optB88-vdW predicts that TaNi3Cu3Ga (space group Pmmm) (at 4 GPa) has a volume per atom of 12.3 Å^3/atom. GGA-PBEsol predicts that orthorhombic BiSb3Se2Te4 (space group Imm2, #44) (under 0.5 GPa pressure) has a volume per atom of 29.0 Å^3/atom. PET-OMAD-S (machine-learned potential) gives hexagonal Ti2PBr (space group P-6m2, #187) (biaxial ε∥ = +2%, (0001) plane) a volume per atom of 16.6 Å^3/atom. rev-vdW-DF2 gives monoclinic Sn2Ge2SSe3 (space group Pm, #6) (-2.4% strain applied along the [100] axis) a volume per atom of 24.7 Å^3/atom. rigid-ion Morse (force field) predicts that rhombohedral Mg3Zn4O7 (space group R3m, #160) (biaxial ε∥ = +2%, (11-20) plane) has a volume per atom of 12.1 Å^3/atom. PET-OMAD-S (machine-learned potential) gives tetragonal Sr2TiPbO6 (space group P4/mmm, #123) (under 2.5 GPa pressure) a volume per atom of 13.2 Å^3/atom. PET-OMat-S (machine-learned potential) predicts that gamma-trisilicon tetranitride (space group Fd-3m, #227) has a volume per atom of 8.4 Å^3/atom. In experiments on Si3N4 (P63/m), the volume is 10.39 Å³/atom (200 K, diffraction). rev-vdW-DF2 gives orthorhombic Ge2NF (space group Aem2, #39) (under 3 GPa pressure) a volume per atom of 14.1 Å^3/atom. GGA-PBEsol predicts that tetragonal SrSnTi2O6 (space group P4/mmm, #123) has a volume per atom of 11.8 Å^3/atom. LDA predicts that monoclinic TiPdNi2Si4 (space group Pm, #6) (biaxial ε∥ = -3%, (001) plane) has a volume per atom of 12.8 Å^3/atom. GGA-PBEsol gives Hf3ZrO8 (space group P-42m) (-1% uniaxial strain along [001]) a volume per atom of 10.8 Å^3/atom. SevenNet-l3i5 (machine-learned potential) predicts that rhombohedral elemental tin (Sn) (space group R-3, #148) (remark: doubtful: this method may have relaxed the cell to another structure than the given one) has a volume per atom of 32.5 Å^3/atom. As measured, Sn (I41/amd) has a volume of 27.05 Å³/atom (diffraction). GFN1-xTB (tight binding) gives TiO2-II (space group Pbcn) (+1% uniaxial strain along [010]) a volume per atom of 9.2 Å^3/atom. When unstrained TiO2 (P42/mnm) is measured, the volume is 10.40 Å³/atom (diffraction). PET-OMat-S (machine-learned potential) predicts that alpha-nickel sulphide (+0.75% strain applied along the [1-100] axis) has a volume per atom of 13.3 Å^3/atom. In the lab, unstrained NiS (P63/mmc) shows a volume of 13.60 Å³/atom (diffraction). MACE-MPA-0 (machine-learned potential) gives orthorhombic ordered Sc0.5In0.5N (space group Pmn2_1, #31) (+0.8% strain applied along the [001] axis) a volume per atom of 15.4 Å^3/atom. PET-MAD-S 1.6 (machine-learned potential) predicts that monoclinic In4GaAlP6 (space group Cm, #8) (+1.5% strain applied along the [100] axis) has a volume per atom of 23.9 Å^3/atom.